1. L10 NiZn [P4/mmm], (110) surface, 5.8 Å film: vdW-DF2 density of states within about 0.2 eV of the Fermi level 0.464 states/eV per atom
2. HfRuTiN3 [Imm2], (010) surface, 6.2 Å film: DFT-PBEsol density of states within about 0.2 eV of the Fermi level 0.149 states/eV per atom
3. Ba₂LaTaO₆ [C2/m, monoclinic], (010) slab, slab thickness = 6.0 Å: DFT-PBEsol electron affinity 2.26 eV
4. Ag [R3̄m, rhombohedral]: SCAN density of states within about 0.4 eV of the Fermi level 0.261 states/eV per atom
5. FeNiB₂ [Pmn2₁, orthorhombic], (010) slab, slab thickness = 5.2 Å: DFT-PBE (remark: doubtful) mean distance to the nearest neighbour 1.919 Å, distance between the film's outermost nuclei 4.063 Å, shortest distance between two atoms 1.801 Å
6. Ag₃AsS₄ [Pmn2₁, orthorhombic]: DFT-PBE calculated band gap 0.31 eV
7. ordered Mg₀.₅Zn₀.₅S₀.₂₅Se₀.₂₅Te₀.₅ [Pm, monoclinic]: AM05 (remark: doubtful) hole mass (harmonic mean over directions) 0.422 m_e
8. Be₃CdS₂Te₂ [R3m, rhombohedral], (112̄0) slab, slab thickness = 7.8 Å: DFT-PBE surface energy 0.23 J/m2
9. CoNiSi₄ [P4/mmm, tetragonal]: DFT (r2SCAN) density of states within about 0.4 eV of the Fermi level 0.180 states/eV per atom
10. LaTiTaO₆ [P312, trigonal], (112̄0) slab, slab thickness = 7.9 Å: DFT-PBE electron affinity 3.82 eV
11. Pd2As [P31m], neutral As vacancy (site 2 of 2), 27-atom cell: DFT-PBEsol density of states within about 0.4 eV of the Fermi level 0.411 states/eV per atom
12. α-NiS [P63/mmc]: DFT-PBEsol density of states within about 0.4 eV of the Fermi level 0.703 states/eV per atom
13. SnGe₆Pb [P3m1, trigonal], Ga atom occupying a Ge lattice site (site 4 of 6), on 1 of 24 sublattice sites: DFT (LDA) substitution energy -0.25 eV
14. MgCd₂Zn₃O₆ [C2, monoclinic]: DFT-PBE mean distance from Mg to its 4 nearest neighbours 1.997 Å, mean distance from Cd to its 4 nearest neighbours 2.202 Å
15. Ba4TiSn3O12 [Im-3m]: DFT-PBE volume 14.3 Å³/atom
16. chalcopyrite GaP₀.₅As₀.₅ [I4̄2d, tetragonal], (110) slab, slab thickness = 9.8 Å: DFT-PBEsol electron affinity 4.36 eV
17. ordered Ge₀.₄Si₀.₆ [C2/m, monoclinic], In atom occupying a Ge lattice site (next to 1 Ge and 3 Si), on 1 of 12 sublattice sites: SevenNet-l3i5 (machine-learned potential) substitution energy 0.75 eV
18. rock-salt YN [Fm-3m]: PET-OMat-S (machine-learned potential) volume 14.7 Å³/atom; vs experiment: volume 14.50 Å³/atom (diffraction)
19. PbHgSe₂ [R3m, rhombohedral], sheet, layer count 2: HSE06@PBE (remark: doubtful) ionization energy 6.33 eV
20. ordered KTa₀.₅Nb₀.₅O₃ [P4/mmm, tetragonal], neutral Li in an interstitial position, 30-atom supercell: DFT-PBEsol largest shift of a host atom 0.284 Å
21. IrPtGe₂ [Pmn2₁, orthorhombic], (100) slab, slab thickness = 7.4 Å: DFT-PBEsol surface energy 1.75 J/m2
22. CuSiO₃ [Cm, monoclinic]: hybrid DFT (HSE06) largest spin moment on one atom 0.675 μB
23. ordered Sn₀.₂₅Si₁.₂₅Ge₀.₅C [P3m1, trigonal], Ga atom occupying a Si lattice site (site 3 of 5), 5% Ga substitution: DFT-PBE density of states within about 0.4 eV of the Fermi level 0.120 states/eV per atom
24. RuIrCo [Imm2, orthorhombic]: MACE-MPA-0 (machine-learned potential) bulk modulus 293 GPa